Simulation summary

NiC (Cmcm) by PBEsol => formation energy per atom 0.54 eV per atom
tin ditelluride (SnTe2), two-dimensional structure, two layers, turned 180°, Te over Sn by r2SCAN+D3(BJ) (remark: doubtful) => average DOS within approximately ±0.2 eV of the Fermi level 0.356 states/eV per atom
BiSbSe2Te, two-dimensional structure, two layers, parallel, Se over Bi by HSE06 (remark: doubtful: the result may have an error that comes from the set-up or the analysis) => ionization energy 5.90 eV
NaLiTeSe (P3m1), 2 + 2 superlattice by PET-OMAD-S (machine-learned potential) => formation energy per atom -0.72 eV per atom
InGaAlAs2Sb (Pmm2, orthorhombic), 1 + 1 superlattice by PET-OMat-S (machine-learned potential) => formation energy per atom -0.24 eV per atom
Cd2ZnHgSe2Te2 (Pc, monoclinic), 2 + 2 superlattice by PET-MAD-S 1.6 (machine-learned potential) => volume 30.4 Å^3/atom
gadolinium scandate (GdScO3) (P-3m1, trigonal), 2 + 2 superlattice by PBE => formation energy per atom -3.35 eV per atom
CuPt-ordered Ga2SbAs (R3m) by PBEsol => calculated bandgap energy 0.00 eV [experiment: GaAs0.5Sb0.5 (alloy, F-43m): band gap 0.81 eV]
Mn2AsP (Pmc21, orthorhombic), 1 + 1 superlattice by r²SCAN => total magnetic moment per atom 0.90 μ_B/atom
InBiPBr, two-dimensional structure, two layers, turned 180°, Bi over In by LDA (remark: doubtful) => average DOS within approximately ±0.2 eV of the Fermi level 0.195 states/eV per atom
MgVAs2 (P63/mmc, hexagonal) by PBE => formation energy per atom -0.35 eV per atom
cubic aluminum phosphide by LDA => calculated Vickers hardness (empirical relation) 7.120 GPa, longitudinal sound speed in the polycrystalline material 7.932 km s⁻¹, transverse elastic wave velocity in the polycrystal 4.452 km s⁻¹, Debye temperature ΘD from the average sound velocity 541.4 K [experiment: microindentation hardness 5.5 GPa, Debye temperature 687 K (300 K)]
MnPtSe2 (Pmma, orthorhombic) by PET-OMat-S (machine-learned potential) (remark: doubtful: it relaxed to a cell whose proportions differ from the given one's by over 8%) => bulk modulus K 42 GPa
GaAlSb2 (P3m1, trigonal) by PET-OMat-S (machine-learned potential) => formation energy per atom -0.14 eV per atom
molybdenum ditelluride (MoTe2), two-dimensional structure, two layers, turned 180°, Te over Te by PBEsol => conduction band minimum below the vacuum level 3.78 eV
LiAg2Ge (Fm-3m, cubic) by PET-OMat-S (machine-learned potential) => volume 16.7 Å^3/atom [experiment: volume 15.82 Å³/atom (diffraction)]